Calculated properties

| Formula | Space group | System | Theory | Remark | Result | experimental value |
|---|---|---|---|---|---|---|
| CrTiC2 | R-3m, #166 | - | DFT-LDA | doubtful: it includes the strain energy of another functional's geometry | formation energy -0.45 eV/atom | - |
| NbWTi2O8 | Pm | +3.6% biaxial strain in the (100) plane | PET-OMat-S (machine-learned potential) | - | energy relative to the unstrained cell 20.22 meV/atom; mean in-plane stress, positive in tension 7.776 GPa | - |
| ε-FeSi-type NiSi | - | - | SevenNet-0 (machine-learned potential) | - | volume 11.5 Å³/atom | NiSi (Pnma): volume = 12.09 Å³/atom (diffraction) |
| PdCo3RuSi10 | Imm2, #44 | - | r2SCAN meta-GGA | - | density of states within about 0.4 eV of the Fermi level 0.346 states/eV per atom | - |
| Sn2NbMn | P2_1, #4 | - | PET-OMat-S (machine-learned potential) | - | lowest optical phonon at the zone centre (negative if imaginary) 59.10 cm⁻¹ | - |
| orthorhombic Cu2GeSe3 | - | +0.5% (001) biaxial strain | r2SCAN meta-GGA | - | longest distance from Se to its first shell of neighbours 2.508 Å | - |
| HfNbN2 | Imma | at 2.5 GPa | GGA-PBEsol | - | lattice constant a 6.258 Å; lattice constant b 8.844 Å; lattice constant c 6.257 Å; density 11.49 g/cm³; mean distance to the nearest neighbour 2.203 Å; shortest distance from Nb to its first shell of neighbours 2.211 Å | - |
| ordered In0.5Ga0.5N | P3m1, #156 | [1-100] axis strained uniaxially by +1.5% | GFN1-xTB (tight binding) | - | energy relative to the unstrained cell 1.109 meV/atom; uniaxial stress, positive in tension 1.559 GPa | - |
| EuSr | Cmmm, #65 | - | HSEsol | - | largest spin moment on one atom 7.280 μB | - |
| Ga2CS | P3m1, #156 | - | DFT-LDA | - | lowest optical phonon at the zone centre (negative if imaginary) 99.99 cm⁻¹ | - |
| Pb2ZnSn2Te5 | P4mm | - | GGA-PBEsol | - | volume 29.6 Å³/atom | - |
| VN | P6_3/mmc, #194 | -3% (0001) biaxial strain | GGA-PBEsol | - | density of states within about 0.2 eV of the Fermi level 0.320 states/eV per atom; mean Fermi velocity 3.381 10⁵ m/s; energy relative to the unstrained cell 35.52 meV/atom; mean in-plane stress, positive in tension -23.94 GPa | - |